DFT results

vanadium(III) chloride (VCl3) (C2/c, monoclinic) by r²SCAN+U+rVV10 -> volume 23.9 Å³/atom; vs measured: VCl3 (R-3): volume 22.62 Å³/atom (diffraction)
Bi6Cd4Mg5 (C2/m, monoclinic) by r2SCAN -> volume 29.9 Å³/atom
BaGeWN4 (I-4, tetragonal) by HSE06 -> volume 18.3 Å³/atom
CsPb6 (Fm-3) by PBE -> volume 53.3 Å³/atom
GaAgCs2Br6 (I-42m, tetragonal) by HSEsol -> volume 40.6 Å³/atom
FeAl2BO6 (Pmn21) by r²SCAN+U -> volume 8.8 Å³/atom
lithium perrhenate (LiReO4) (I-4, tetragonal) by optB86b-vdW -> volume 20.5 Å³/atom; vs measured: LiReO4 (P-1): volume 14.47 Å³/atom (diffraction)
TaAlEu2O6 (Fm-3m, cubic) by PBE -> volume 12.0 Å³/atom
Fe3CrO6 (Cm) by r²SCAN+U -> volume 11.0 Å³/atom
NaCl-type praseodymium nitride by r2SCAN -> volume 17.8 Å³/atom; vs measured: volume 17.07 Å³/atom (diffraction)
CrSc3N4 (Pm-3m, cubic) by PBE -> volume 10.8 Å³/atom
MnAsO4·H2O (C2/c, monoclinic) by r²SCAN+U+rVV10 -> volume 10.5 Å³/atom; vs measured: volume 9.94 Å³/atom (4 K, diffraction)
CoScH6 (C2/m, monoclinic) by r2SCAN -> volume 6.5 Å³/atom
FeBaSi (P4/nmm, tetragonal), non-spin-polarized by r²SCAN+rVV10 -> volume 26.9 Å³/atom
GaTmO3 (P6_3/mmc, hexagonal) by r2SCAN -> volume 12.0 Å³/atom
NbRbB2O6 (Pmn2_1, orthorhombic) by HSE06 -> volume 14.3 Å³/atom; vs measured: NbRbB2O6 (Pc): volume 13.71 Å³/atom (diffraction)
Sc3Os2B (Fd-3m) by r2SCAN -> volume 16.7 Å³/atom
Cs2Tl2Al3F13 (P2/m) by r²SCAN+rVV10 -> volume 16.5 Å³/atom
YNO4 (I4_1/amd, tetragonal) by r2SCAN -> volume 10.8 Å³/atom
Ca3Fe5O12 (R3) by r²SCAN+U -> volume 10.7 Å³/atom
BeCo2USi (P4/nmm, tetragonal), non-spin-polarized by r2SCAN -> volume 13.1 Å³/atom
TiW4C5 (R3m) by r2SCAN -> volume 10.2 Å³/atom
Hf2O3Cl2 (C2/m, monoclinic) by HSE06 -> volume 23.0 Å³/atom
Pd2Rh2V (Cmcm, orthorhombic) by r2SCAN -> volume 14.0 Å³/atom
AlGaMn4Mo2 (R-3m, rhombohedral) by r2SCAN -> volume 14.4 Å³/atom
FeAsSe (Pmn2_1, orthorhombic) by r2SCAN -> volume 16.3 Å³/atom
SnCo2Na2Se5 (C2, monoclinic) by BEEF-vdW -> volume 27.6 Å³/atom
Lu2Tl3Br9 (P-3m1, trigonal) by PBE -> volume 36.4 Å³/atom
AgNaCs2Cl6 (I4/mmm, tetragonal) by r²SCAN+rVV10 -> volume 28.5 Å³/atom
FeCoRb2O4 (C2, monoclinic) by r²SCAN+U -> volume 16.5 Å³/atom
α-sodium amide by r2SCAN -> volume 11.2 Å³/atom; vs measured: volume 11.79 Å³/atom (diffraction)
Mo3Se4Cl4 (P3m1) by r²SCAN+rVV10 -> volume 21.8 Å³/atom